1. Ir1 La1 P1 Si1 in P4/nmm: MACE-MPA-0 (machine-learned potential) elastic constant C44 47.27 GPa, Poisson's ratio (Hill average) 0.256, longitudinal speed of sound in a polycrystal 4.846 km/s, transverse speed of sound in a polycrystal 2.774 km/s, elastic Debye temperature 338.1 K
2. NiGaO3 in P63/mmc: DFT-PBEsol density of states within about 0.2 eV of the Fermi level 0.254 states/eV per atom, spin polarisation near the Fermi level 99.14 %, largest spin moment on one atom 0.767 μB
3. Ge3 S6 Se2 Si1 in P1: optB88-vdW (remark: doubtful: it relaxed to a cell whose proportions differ from the given one's by over 8%) hole mass (harmonic mean over directions) 1.453 m_e
4. As1 Ce1 Pd1 in P6₃/mmc: PBEsol+SOC density of states within about 0.2 eV of the Fermi level 2.958 states/eV per atom, largest spin moment on one atom 0.761 μB, largest orbital moment on one atom, in size 0.601 μB
5. Ca1 Cd2 Mg2 in I4/mmm: DFT-r2SCAN lowest optical phonon at the zone centre (negative if imaginary) 72.61 cm⁻¹
6. WRu2Zn in Fm-3m, at 2.5 GPa: LAK density of states within about 0.2 eV of the Fermi level 0.100 states/eV per atom
7. Ag1 Al2 Cu2 in P3m1: EAM (force field) lowest optical phonon at the zone centre (negative if imaginary) 97.90 cm⁻¹
8. S5 Se1 Sr6 in C2/m, (001) biaxial strain, ε = +2.25%: DFT-HSE06 volume 29 Å³/atom
9. VRh3 in Pm-3m: DFT-PBEsol volume 13 Å³/atom; vs experiment: volume = 13.55 Å³/atom (diffraction)
10. Co2 Fe1 Ga1 in Fm3̄m: DFT-r2SCAN theoretical band gap 0.0 eV; vs experiment: band gap = 0 eV (metallic, no gap)
11. Hf3 Se4 Te2 in C2/m: rVV10 lattice constant a 14.73 Å, lattice constant b 3.871 Å, lattice constant c 9.190 Å, density 7.302 g/cm³, mean distance to the nearest neighbour 2.750 Å, β of the conventional cell 106.2 °
12. Cd4SnTe5 in Immm: DFT-r2SCAN lowest optical phonon at the zone centre (negative if imaginary) 38.26 cm⁻¹
13. Ge1 Se2 in I4̄2d, (110) biaxial strain, ε = +1.5%: MN15 theoretical band gap 4.1 eV; vs experiment: unstrained Ge1 Se2 (P21/c): band gap = 2.74 eV (at an unstated temperature)
14. Rh1 W4 in R3̄m: DFT-r2SCAN density of states within about 0.2 eV of the Fermi level 1.107 states/eV per atom, Drude plasma energy (mean over directions) 5.253 eV, Drude plasma energy (in the basal plane) 5.033 eV, Drude plasma energy (along c) 5.668 eV, resistivity times mean free path, ρλ (mean over directions) 7.670 10⁻¹⁶ Ω m², resistivity times mean free path, ρλ (in the basal plane) 8.076 10⁻¹⁶ Ω m²
15. Pb1 Se2 in Pa3̄: sX-LDA theoretical band gap 0.6 eV
16. Cd3 Hg1 Mg1 S5 in R3m: DFT-HSE06 theoretical smallest direct gap 1.660 eV
17. BaZnBiF in P4/nmm: DFT-PBEsol volume 24 Å³/atom
18. Al1 Cu6 Mo1 in P4/mmm: r2SCAN+rVV10 volume 12 Å³/atom
19. Cd2 Mg3 S6 Zn1 in Cm: GAM hole mass (harmonic mean over directions) 0.681 m_e
20. As1 Cu3 S3 Se1 in R3m: PET-OMat-S (machine-learned potential) volume 19 Å³/atom
21. Au1 Co1 In3 in P3m1, under 3 GPa: LDA (VWN) theoretical band gap 0.0 eV
22. Al1 Ga4 N1 P3 Sb1 in Cm: PET-MAD-S 1.6 (machine-learned potential) elastic Debye temperature 401.1 K
23. In1 Mg1 Pt2 in Pmm2: DFT-HSE06 bulk modulus 147 GPa
24. Co1 Si1 Ta1 in F4̄3m: AM05 volume 14 Å³/atom